Simulation summary

| Crystal | Symmetry | System | Theory | Remark | Result | lab value |
|---|---|---|---|---|---|---|
| Sb<sub>2</sub>S<sub>2</sub>Se | R-3m | biaxially strained by -0.75% in the (0001) plane | r2SCAN+rVV10 | - | calculated smallest direct gap 0.647 eV | Sb2S2Se (alloy, Pnma): band gap = 1.42 eV (film, optical transmission) |
| Zr<sub>3</sub>TeSe<sub>2</sub> | R32 | - | DFT-HSE06 | - | heat of formation -1.37 eV/atom | - |
| GaCl<sub>2</sub>I | C2/m | - | HSE06+D3 | - | calculated smallest direct gap 4.234 eV | - |
| BSiPN4 | R3 | +1.5% biaxial strain in the (10-10) plane | DFT-HSE06 | - | calculated smallest direct gap 5.951 eV | - |
| Co<sub>2</sub>Sc<sub>3</sub>Hf | Fmm2 | - | DFT-r2SCAN | - | unit-cell edge length a 5.612 Å; lattice parameter b 8.523 Å; length of lattice vector c 9.175 Å; calculated density 6.526 g/cm3; ⟨d<sub>NN</sub>⟩ 2.651 Å | - |
| AlNiPtCo<sub>2</sub>Si | I2<sub>1</sub>2<sub>1</sub>2<sub>1</sub> | biaxially strained by -0.5% in the (100) plane | AM05 | - | calculated band gap 0.00 eV | - |
| InGa3P4 | P3m1 | -3.6% biaxial strain in the (10-10) plane | DFT-PBEsol | - | V/N 20.4 Å3/atom | - |
| Bi3AlSe6 | R3m | - | GFN1-xTB (tight binding) | - | second-order elastic constant C<sub>44</sub> 9.06 GPa; Hill-averaged Poisson ratio 0.384 | - |
| HgBaAsH | P4/nmm | - | DFT-HSE06 | doubtful: it relaxed to a cell whose proportions differ from the given one's by over 8%; without LO-TO splitting | highest-frequency Γ mode without LO–TO splitting 766 1/cm | - |
| zinc-blende silicon carbide | - | biaxially strained by +3% in the (111) plane | HISS | - | calculated band gap 2.58 eV | unstrained SiC (3C, F-43m): band gap = 2.2 eV (298 K) |
| Mg<sub>2</sub>Li<sub>2</sub>SbP | P4mm | - | DFT-PBEsol | - | heat of formation -0.53 eV/atom | - |
| K2ZnGeCl6 | R3, no. 146 | +3% biaxial strain in (10-10), no Poisson relaxation | DFT-PBEsol | - | energy relative to the unstrained structure 2.342 meV atom⁻¹; mean in-plane stress σ<sub>∥</sub> (positive = tensile) 0.401 GPa | - |